First-principles data

According to HSE06, copper iodide-V has a calculated bandgap energy of 2.82 eV. When CuI (F-43m) is measured, the band gap is 3.1 eV (approximate value).
At the PBE level, monoclinic TiRuO<sub>3</sub> [No. 9] shows a CBM effective mass of 1.55 mₑ.
At the PBE level, orthorhombic ordered Sn<sub>0.125</sub>Si<sub>0.875</sub> [No. 38] shows a cell volume per atom of 22.1 Å³ per atom.
According to rev-vdW-DF2, 3R-tantalum disulfide [No. 160] (at 0.5 gigapascals) has a cell volume per atom of 19.1 Å³ per atom. In experiments on TaS2 (Fmm2) at ambient pressure, the volume is 35.06 Å³/atom (diffraction).
At the PET-OMAD-S (machine-learned potential) level, trigonal ScGa<sub>3</sub>Al<sub>2</sub>N<sub>6</sub> [No. 156] shows an elastic constant C<sub>44</sub> of 68.58 GPa.
At the PBE level, monoclinic Ga<sub>2</sub>AlSb<sub>3</sub> [No. 9] shows an enthalpy of formation of -0.17 eV/atom.
According to PBE, orthorhombic rubidium aluminate [No. 33] has a lattice constant a of 5.689 Å, a lattice parameter b of 7.959 Å, a lattice constant c of 5.701 Å, a density of 3.717 g/cm^3, an average nearest-neighbor distance of 2.067 Å and a smallest first-neighbour distance of rubidium of 2.950 Å.
At the PBEsol level, wurtzite CdTe [P63mc] (remark: without LO-TO splitting) shows an ω<sub>max</sub>(Γ) of 145 cm^-1. In the lab, CdTe (F-43m) shows a highest zone-centre phonon of 141 cm⁻¹ (Raman scattering).
At the PBEsol level, trigonal Nb<sub>2</sub>CN [No. 164] (P-3m1 configuration, 25% heteroatomic pairs) shows a cell volume per atom of 10.7 Å³ per atom.
At the PBEsol level, CrCoAs [P4/nmm] (+1.5% biaxial strain in the (001) plane) shows a magnetic moment per atom of 0.71 Bohr magnetons per atom.
At the PBEsol level, tetragonal MnRu<sub>2</sub>Al [No. 139] (-1% biaxial strain parallel to (001)) shows an ε<sub>zz</sub> (z normal to the (001) plane) of 0.898 %.
At the PBEsol level, cubic W<sub>2</sub>Pt [No. 225] shows a calculated bandgap energy of 0.00 eV.